When Au4Ag3In3Sn2 (R3m) is calculated with HSE, the density of states within about 0.4 eV of the Fermi level is 0.300 states/eV per atom.

When orthorhombic O5 Sc2 Se1 (Aem2) is calculated with rVV10, the energy of formation is -2.63 eV per atom.

When trigonal SnNiIn₂ intermetallic (P3m1) is calculated with rSCAN, the volume is 22.2 Å³ per atom.

We ran r2SCAN+D3(BJ) on monoclinic Nb1 Pt2 S4 Se2 (C2/m) (1.5 GPa) and found that its lattice constant a is 18.07 Å, its lattice constant b is 3.552 Å, its lattice constant c is 5.493 Å, its density is 7.249 g/cm³, its mean distance to the nearest neighbour is 2.426 Å and its shortest distance from Pt to its first shell of neighbours is 2.366 Å.

When MnFePtNi5 (Amm2) (+2% uniaxial strain along [100]) is calculated with HSE, the theoretical band gap is 0.00 eV.

We ran BEEF-vdW on monoclinic indium aluminum antimonide (In₅AlSb₆) (Pm) and found that its volume is 36.1 Å³ per atom.

When monoclinic S1 Se3 Sn1 Ti1 (Cm) is calculated with r2SCAN+rVV10, the volume is 23.8 Å³ per atom.

When tetragonal gallium aluminum arsenide (Ga₂AlAs₃) (I4̄m2) (ε_biax = +2.4% in the (001) plane) is calculated with GFN1-xTB (tight binding), the energy relative to the unstrained cell is 6.163 meV/atom and the mean in-plane stress, positive in tension is 1.684 GPa.

We ran r2SCAN+rVV10 on PdNi8CuSn2 (P3m1) and found that its energy of formation is 0.02 eV per atom.

When orthorhombic C2 Si1 Ti1 (Pmc2₁) (with the lattice vectors of HfSiC₂) is calculated with r²SCAN, the mean distance to the nearest neighbour is 1.967 Å and the mean distance from the Ti site to its 4 nearest neighbours is 2.125 Å.

When rhombohedral lithium osmium bromide (LiOsBr₆) (R3̄m) (1 GPa) is calculated with GGA-PBEsol, the density of states within about 0.2 eV of the Fermi level is 0.696 states/eV per atom, the spin polarisation near the Fermi level is 13.61 % and the largest spin moment on one atom is 1.548 μB.

When tetragonal uranium cobalt phosphide (UCoP₂) (P4/nmm) (uniaxial strain ∥ [001]: +2%) is calculated with DFT-LDA (remark: doubtful), the energy relative to the unstrained cell is 1.891 meV/atom and the uniaxial stress, positive in tension is 0.984 GPa.

When tetragonal Al1 Na1 O4 Si1 (I4̄) is calculated with HSE06+BSE, the binding energy of the lowest direct exciton is 1.266 eV and the refractive index at 589 nm with excitons is 1.572. Experimentally, Al1 Na1 O4 Si1 (nepheline, P63) has a refractive index of 1.542 (at 589 nm).

When TaNb3As4 (P21/m) (at 3 GPa) is calculated with DFT-LDA, the density of states within about 0.4 eV of the Fermi level is 0.466 states/eV per atom.

When monoclinic aluminum tantalum niobium oxide (Al₂TaNbO₈) (Cm) (ε_biax = -3% in the (100) plane) is calculated with HSE06@PBE, the theoretical band gap is 5.87 eV.

When MgNb2O6 (P-31m) is calculated with GGA-PBEsol, the theoretical smallest direct gap is 3.337 eV. When MgNb2O6 (Pbcn) is measured, the optical gap is 4.2 eV (single crystal, 15 K, optical absorption edge).

We ran GGA-PBEsol on monoclinic titanium niobium gallium carbide (TiNbGaC) (Pm) and found that its volume is 13.7 Å³ per atom.

When tetragonal Br1 Cl3 Cs2 Ge1 (I4mm) (with the lattice vectors of Cs₂SnCl₃Br) is calculated with B3LYP, the theoretical band gap is 3.15 eV.

We ran PET-OMat-S (machine-learned potential) on tetragonal Nb₅CuAl₄ intermetallic (P4/mmm) (ε_biax = +0.8% in the (110) plane) and found that its volume is 16.6 Å³ per atom.

When tetragonal Ir₂CoAl₂ intermetallic (I4/mmm) is calculated with TASK, the density of states within about 0.2 eV of the Fermi level is 0.752 states/eV per atom, the spin polarisation near the Fermi level is -56.60 % and the largest spin moment on one atom is 2.198 μB.

We ran r²SCAN on Ca2LaPt2PdGa3 (Amm2) (at 9 GPa) (remark: doubtful: the k-mesh, or the interpolation on it, may be too coarse) and found that its lattice constant a is 4.043 Å, its lattice constant b is 12.07 Å and its lattice constant c is 6.928 Å.

When hexagonal potassium tantalum selenide (KTaSe₂) (P6₃/mmc) is calculated with GW (G0W0@PBEsol), the theoretical smallest direct gap is 1.556 eV.

We ran r²SCAN on rhombohedral Ge4 Se2 Sn1 Te3 (R3m) and found that its density is 5.841 g/cm³, its mean distance to the nearest neighbour is 2.793 Å, its lattice constant a is 4.139 Å, its lattice constant c is 54.61 Å and its mean distance from the Ge site to its 6 nearest neighbours is 2.976 Å.

When CeNi (Pm-3m) is calculated with HSEsol+SOC, the volume is 18.6 Å³ per atom.

When monoclinic Al3 In3 Se2 Te4 (Cm) is calculated with HSE06+D3, the theoretical band gap is 1.92 eV.

We ran SG4 on orthorhombic barium strontium aluminum sulfide (BaSrAl₄S₈) (C222) (ε_biax = +2% in the (100) plane) and found that its volume is 24.5 Å³ per atom.

When CdTiO3 (Pnma) is calculated with GGA-PBEsol (remark: doubtful), the mean electron mass is 0.81 electron masses.

We ran optPBE-vdW on LuNi2 Laves phase (Fd-3m) and found that its density of states within about 0.2 eV of the Fermi level is 0.658 states/eV per atom, its shear modulus (Hill average) is 48.89 GPa, its Young's modulus (Hill average) is 129.9 GPa, its elastic constant C11 is 173.5 GPa, its elastic constant C12 is 102.4 GPa and its elastic constant C44 is 60.48 GPa.

We ran GGA-PBEsol on HgIn4Sb4Se (R3m) (+1.6% uniaxial strain along [11-20]) and found that its volume is 33.8 Å³ per atom.

When trigonal titanium palladium oxide (TiPd₂O₆) (P3̄1m) is calculated with r²SCAN, the bulk modulus is 228 GPa.

When V6CrRu (P4/mmm) is calculated with HSE, the density of states within about 0.2 eV of the Fermi level is 0.717 states/eV per atom.

When tetragonal Ge1 O3 Ti1 (P4mm) (12 GPa) is calculated with GGA-PBEsol, the theoretical smallest direct gap is 2.238 eV.